Calculated properties

hexagonal HfC (P63mc) | HSE06@PBE | calculated electronic band gap: 1.34 eV
tetragonal Mg7La (P4/mmm), +2% biaxial strain in the (001) plane | PBE+D4 | calculated electronic band gap: 0.00 eV
Sc2Se3 (Pnma), -2% biaxial strain in the (100) plane | DFT (r2SCAN) | mh* (harmonic average over directions): 0.608 mₑ | strain energy: 7.810 meV per atom | average in-plane stress (σxx + σyy)/2 (tensile > 0): -2.932 GPa
orthorhombic ZrTaSi (Pnma) | MACE-MPA-0 (machine-learned potential) | K0: 163 GPa
orthorhombic Hf3TiO8 (Cmmm) | DFT (r2SCAN) | effective mass of electrons: 1.53 mₑ
alpha-Ca | DFT (LDA) | volume: 38.0 Å^3/atom; vs experimental value: volume = 43.63 Å³/atom (299 K, diffraction)
hexagonal WMo3Se8 (P-6m2) | DFT (LDA) | volume: 19.6 Å^3/atom
rhombohedral KBiS2 (R-3m) | GLLB-SC | calculated smallest direct gap: 3.156 eV; vs experimental value: KBiS2 (alloy, Fm-3m): band gap = 1.23 eV (diffuse reflectance)